Within LDA, the zirconium tin titanium telluride Zr₂SnTiTe₈ (C2/m) is found to have a calculated band gap E_g of 0.0 eV.

The point defect Te_{As} (site 2 of 2) in In₇P₃As₄ (R3) (substituted fraction x = 1/8) was studied in PET-OMat-S (machine-learned potential), where its substitution energy equals -0.1 eV.

A (110)-oriented surface of Mg-La compound MgLa₂ (P4/mmm) (5.3 Å thin film) was studied in SG4, where its work function φ equals 3.0 eV.

Within HSE, CsZnInCl6 (P312) is found to have a calculated maximum bandgap in the neighbourhood of the Fermi energy of 5.224 eV and a calculated ε(lowest unoccupied) − ε(highest occupied) of 5.224 eV.

The neutral point defect Ni_{As} in nickel zinc arsenide NiZnAs (F4̄3m) (24 atoms per supercell) was studied in r²SCAN, where its D(E) averaged from about 0.4 eV below to about 0.4 eV above E_F equals 0.505 states/eV per atom.

A sheet of MgI2 (P3m1) (4 layers) was studied in rVV10, where its cleaving energy equals 0.3 J/m2.

HPN₂ (P2₁2₁2₁) was studied in GGA-PBEsol, where its cell volume per atom equals 10 Å³ per atom.

Within PET-OMAD-S (machine-learned potential), a (100)-oriented surface of barium platinum germanide BaPtGe₃ (I4mm) (6.8 Å thin film) is found to have a surface formation energy of 0.8 J/m2.

Within HSE, the neutral point defect V_{O} (3-fold site) in potassium aluminum oxide K₃AlO₃ (C2/m) (28-atom simulation cell, with respect to the elemental phases) (remark: doubtful: it includes the strain energy of another functional's geometry) is found to have an E_form of 6.1 eV.

Within HISS, the neutral point defect V_{Ag} in Ba-Ag-Zn compound Ba₄AgZn₃ (Pmm2) (32 atoms per supercell) is found to have a D(E) averaged from about 0.4 eV below to about 0.4 eV above E_F of 0.834 states/eV per atom.

Al₃PAs₂ (Imm2) was studied in MACE-MPA-0+D3(BJ) (machine-learned potential) (remark: without LO-TO splitting), where its highest phonon wavenumber at q = 0 (without LO–TO splitting) equals 406 cm^-1.

Within HSE, the (101) surface of NbV5W4 (P4/mmm) (12.0 Å film) is found to have a work function φ of 3.9 eV.

Within HSEsol+SOC, the (110) surface of V2Ir3Al (P4/mmm) (5.9 Å film) is found to have a calculated band gap E_g of 0.0 eV.

Within HSE, a (010)-oriented surface of titanium tantalum niobium oxide Ti₂TaNbO₈ (Immm) (9.9 Å thin film) is found to have a calculated band gap E_g of 0.0 eV.

Within HSEsol, the point defect W_{Mo} in copper molybdenum selenide Cu₂MoSe₄ (I4̄2m) (substituted fraction x = 1/5) is found to have a calculated maximum bandgap in the neighbourhood of the Fermi energy of 1.556 eV and a calculated ε(lowest unoccupied) − ε(highest occupied) of 1.556 eV.

The point defect Mg_{Hf} in tetragonal SrHfO₃ (I4/mcm) (substituted fraction x = 1/8) was studied in GGA-PBEsol, where its net magnetic moment of the simulation cell (spin only) equals 1.999 μB and its largest local spin magnetic moment μ_spin equals 0.214 μB.

Within HSE, a (001)-oriented surface of magnesium lead sulfide MgPb₆S₇ (C2/m) (9.1 Å thin film) is found to have a calculated band gap E_g of 1.9 eV.

Within GGA-PBEsol, Ni substituting for Cr in YCr2O6 (P-31m) (1 in 6) is found to have a substitution energy of 3.8 eV.

The point defect Ca_{Y} in strontium yttrium oxide SrY₂O₄ (Fd3̄m) (substituted fraction x = 1/8) was studied in r²SCAN, where its calculated maximum bandgap in the neighbourhood of the Fermi energy equals 4.255 eV and its calculated ε(lowest unoccupied) − ε(highest occupied) equals 0.000 eV. In the lab, undoped SrY2O4 (Pnma) shows a band gap of 6.1 eV (vacuum-ultraviolet reflectance).

Within MS1, a neutral Se vacancy in Y4Se3S (Pm-3m) (32-atom cell) is found to have a D(E) averaged from about 0.4 eV below to about 0.4 eV above E_F of 0.509 states/eV per atom.

the silver palladium copper boride AgPd₁₁Cu₄B₂ (Pm) (distant dopant pair) was studied in GGA-PBEsol (remark: doubtful: the cells may differ in a second way, such as a distortion that only some of them made, so their differences needn't come from the stated change), where its D(E) averaged from about 0.4 eV below to about 0.4 eV above E_F equals 0.495 states/eV per atom and its pair interaction energy (negative = attractive) equals -0.024 eV.

The point defect Cl_{Se} in Pb₂Sn₂SeTe₃ (P1) (substituted fraction x = 1/4) was studied in optPBE-vdW, where its calculated maximum bandgap in the neighbourhood of the Fermi energy equals 0.494 eV and its calculated ε(lowest unoccupied) − ε(highest occupied) equals 0.000 eV.

Within r²SCAN, the Zr-Mn-In compound ZrMn₄In (F4̄3m) is found to have a D(E) averaged from about 0.4 eV below to about 0.4 eV above E_F of 0.576 states/eV per atom, a spin polarisation of the electronic states near the Fermi level of -0.77 % and a largest local spin magnetic moment μ_spin of 3.702 μB.

the zirconium aluminum oxide Zr₃AlO (Cmcm) was studied in LDA, where its D(E) averaged from about 0.4 eV below to about 0.4 eV above E_F equals 0.631 states/eV per atom.

The (001) surface of NaIn2I3 (Immm) (14.3 Å film) was studied in HSE, where its calculated band gap E_g equals 2.5 eV.

Within LDA, the Mg-Ir-Li-Zn compound Mg₂Ir₂LiZn₃ (C222) is found to have a D(E) averaged from about 0.4 eV below to about 0.4 eV above E_F of 0.356 states/eV per atom.

Within GGA-PBEsol, the Hf-Rh-Zn compound Hf₂RhZn (P4/mmm) is found to have a D(E) averaged from about 0.2 eV below to about 0.2 eV above E_F of 0.577 states/eV per atom, an avg. Fermi velocity v_F of 4.339 10⁵ m/s, a G_Hill of 48.06 GPa, an E_Hill of 130.6 GPa, an elastic tensor component C11 of 204.8 GPa and an elastic tensor component C12 of 145.7 GPa.

A (010)-oriented surface of scandium molybdenum nitride Sc₅MoN₆ (C2/m) (14.0 Å thin film) was studied in r²SCAN, where its work function φ equals 2.6 eV.

Within revTPSS, the neutral point defect V_{Zn} (site 2 of 2) in MgZn₃Si₂O₈ (C2) (28 atoms per supercell) is found to have a calculated maximum bandgap in the neighbourhood of the Fermi energy of 3.236 eV and a calculated ε(lowest unoccupied) − ε(highest occupied) of 0.000 eV.

Within r²SCAN, the Y₆C₂N(010) surface (C2/m) (3.5 Å thin film) is found to have a D(E) averaged from about 0.2 eV below to about 0.2 eV above E_F of 0.833 states/eV per atom.

The point defect Cr_{Hg} in cinnabar (HgS) (P3₂21) (substituted fraction x = 1/12) was studied in r²SCAN+rVV10, where its net magnetic moment of the simulation cell (spin only) equals 4 μB and its largest local spin magnetic moment μ_spin equals 3.497 μB.

Nb substituting for V in V3W5 (Im-3m) (1 in 12) was studied in GGA-PBEsol, where its D(E) averaged from about 0.4 eV below to about 0.4 eV above E_F equals 0.613 states/eV per atom.